| crystal | symmetry | case | functional | remark | result | experiment |
|---|---|---|---|---|---|---|
| SnZr3 | - | thin (001)-oriented layer, about 10 Å thick, with Pb for the outermost Sn | r2SCAN meta-GGA | - | electron work function 4.1 eV | - |
| ordered Rb0.5K1.5AuP | Pm | neutral rubidium-on-gold antisite defect, 32-atom cell, from the pure elements | HSE06 hybrid DFT | doubtful: it includes the strain energy of another functional's geometry | defect formation enthalpy ΔHf 2.5 eV | - |
| berndtite (SnS2) | P-3m1 | lithium-on-tin substitution, 1 in 9 | r2SCAN+D3(BJ) | doubtful: the moment doesn't fit the electron count, so bands are partly filled on this k-mesh | total spin magnetic moment of the cell 1.551 Bohr magnetons; highest spin magnetic moment among all atomic sites 0.207 Bohr magnetons | - |
| A-type Y2O3(10-11) surface | - | 5.5 Å film | HISS | - | computed lowest direct bandgap 3.066 eV | bulk Y2O3 (cubic bixbyite, Ia-3): optical gap = 5.71 eV (powder, diffuse reflectance) |